Computed values

KNO2 (space group Imm2, No. 44) / revPBE0 / mean atomic volume 20.2 Å³ per atom; vs experiment: KNO2 (Cm): volume = 18.41 Å³/atom (diffraction)
ordered BaSe0.8Te0.2 (space group Immm, No. 71) / r²SCAN / harmonic average of the effective mass of holes over crystal directions 0.559 m_e
dreyerite (BiVO4), uniaxial [100] strain of +1.6%, laterally clamped / MACE-MPA-0 (machine-learned potential) / ΔE vs. the undeformed cell 1.996 meV per atom / σ_uniaxial (tensile > 0) 2.583 GPa
Li4AgAu3O4 (space group C2/m, No. 12) / GGA-PBEsol / lowest zone-centre optic mode frequency (negative when imaginary) 45.69 cm^-1
Ag7Cu (space group Fm-3m, No. 225), with the lattice vectors of Pt7Cu / r²SCAN / electrical resistivity at 300 K 1.5 uOhm cm
HfGaAl2 (space group I4/mmm, No. 139) / r²SCAN-L / mean atomic volume 16.9 Å³ per atom
Ge3Si (space group P3m1) / r²SCAN / mean atomic volume 22.0 Å³ per atom
ordered MgS0.5Te0.5 (space group I-42d, No. 122), at 2 gigapascals / HSE06 / mean atomic volume 26.5 Å³ per atom
Cs2NaSbBr6 (space group Fm-3m, No. 225) / sX-LDA / calculated minimum vertical band gap 3.060 eV
MgY2In (space group Fm-3m) / LDA / electronic DOS in a window of about ±0.2 eV centered on the Fermi energy 0.714 states/eV per atom / ⟨vF⟩ 2.742 10⁵ m/s / Hill shear modulus 31.60 GPa / VRH-averaged elastic modulus E 80.98 GPa / elastic stiffness c11 77.74 GPa / elastic stiffness c12 53.79 GPa
ordered Cd0.8Hg0.2S0.8Te0.2 (space group Imm2, No. 44) / PET-OMat-S (machine-learned potential) / E_form -0.49 eV atom⁻¹
La2AuSb (space group P4/mmm) / r²SCAN / electronic DOS in a window of about ±0.2 eV centered on the Fermi energy 0.977 states/eV per atom / ⟨vF⟩ 2.946 10⁵ m/s / direction-averaged ωp 3.414 eV / in-plane Drude plasma frequency 3.434 eV / c-axis Drude plasma frequency 3.375 eV / orientationally averaged ρλ figure of merit 18.69 10⁻¹⁶ Ω m²
As3PO4F4 (space group P1, No. 1) / HSE06+D3(BJ) / calculated energy band gap 5.19 eV
ordered Mg1.5Zn0.5GeO4 (space group R-3m, No. 166) / rigid-ion Morse (force field) / elastic stiffness c44 78.77 GPa / polycrystalline Poisson's ratio ν (Hill average) 0.286 / speed of sound (longitudinal, polycrystalline) 7.796 km s⁻¹ / isotropic aggregate VS 4.268 km s⁻¹ / Debye temperature from elastic constants 651.4 K
kesterite Ag2ZnSnTe4 / GW (G0W0@HSE06) / calculated minimum vertical band gap 0.980 eV
Zr4RuCu (space group Cmmm, No. 65) / MACE-MPA-0 (machine-learned potential) / lowest zone-centre optic mode frequency (negative when imaginary) 78.99 cm^-1
BaLaSn2O6 (space group Fm-3m) / LDA / E_form -2.50 eV atom⁻¹
Sn3Te (space group P4/mmm, No. 123) / GGA-PBEsol (remark: doubtful) / electronic DOS in a window of about ±0.2 eV centered on the Fermi energy 0.497 states/eV per atom / ⟨vF⟩ 7.741 10⁵ m/s
Pd2CuSn2 (space group P-3m1, No. 164) / r²SCAN / electronic DOS in a window of about ±0.2 eV centered on the Fermi energy 0.273 states/eV per atom
Y3LuNi4Sb4 (space group P-43m, No. 215) / GGA-PBEsol / Hill shear modulus 63.72 GPa / VRH-averaged elastic modulus E 158.5 GPa / highest zone-center phonon frequency of the computed cell 212.0 cm^-1 / alloy formation enthalpy from the F-43m parent compounds YNiSb and LuNiSb 1.835 meV per atom / polycrystalline Poisson's ratio ν (Hill average) 0.243 / speed of sound (longitudinal, polycrystalline) 4.870 km s⁻¹
SnS2 (space group R-3m) / r²SCAN+D3(BJ) / lowest zone-centre optic mode frequency (negative when imaginary) 22.93 cm^-1
Li2MgIn (space group Fm-3m, No. 225) / vdW-DF-cx / electronic DOS in a window of about ±0.2 eV centered on the Fermi energy 0.311 states/eV per atom / ⟨vF⟩ 9.985 10⁵ m/s
ordered Mg0.25Zn0.75O (space group I-42m, No. 121), uniaxially strained by -0.5% along [100] / r²SCAN / ΔE vs. the undeformed cell 0.063 meV per atom / σ_uniaxial (tensile > 0) -0.288 GPa
Cs3ZnF6 (space group P-1, No. 2) / r²SCAN / E_form -2.60 eV atom⁻¹
SrMgCu2 (space group R3m, No. 160) / r²SCAN / mass density 4.249 g/cc / average nearest-neighbor distance 2.719 Å / lattice parameter along the a axis 4.299 Å / c-axis length 17.51 Å / mean bond length between the Cu site and its 6 nearest neighbours 2.584 Å
Ca3PbS4 (space group P4/mmm, No. 123), at 8 gigapascals / r²SCAN / relative change in volume ΔV/V0 -10.09 %
Ti3AgN (space group P63/mmc, No. 194) / HSE06 (remark: doubtful: it includes the strain energy of another functional's geometry) / E_form -0.71 eV atom⁻¹
rocksalt ScS (space group Fm-3m, No. 225), uniaxially strained by +1.2% along [110] / LDA / lowest zone-centre optic mode frequency (negative when imaginary) 335.5 cm^-1
Cd2OS (space group P3m1, No. 156), at 1 gigapascals / r²SCAN / lattice parameter along the a axis 3.840 Å / c-axis length 6.335 Å / mass density 5.602 g/cc / average nearest-neighbor distance 2.276 Å / distance from oxygen to the closest atom in its first coordination shell 2.176 Å / maximum distance from O to its first-shell neighbors 2.284 Å
Zr3SSe3Te2 (space group P3m1, No. 156) / rVV10 / E_form -1.21 eV atom⁻¹
LaAgSb (space group I41md, No. 109) / MS-PBEl / E_form -0.82 eV atom⁻¹
CaAuCuGe2 (space group I-4m2) / LDA / mean atomic volume 18.1 Å³ per atom